DFT results

According to MACE-MPA-0+D3(BJ) (machine-learned potential), InGaSSe in P-6m2 (at 2 GPa) has a volume of 24.4 Å³/atom.

According to PBEsol, HfO2 in P42/nmc (-3% equibiaxial strain in (001)) has a volume of 10.3 Å³/atom. Experiment gives unstrained HfO2 (P21/c) a volume of 11.53 Å³/atom (diffraction).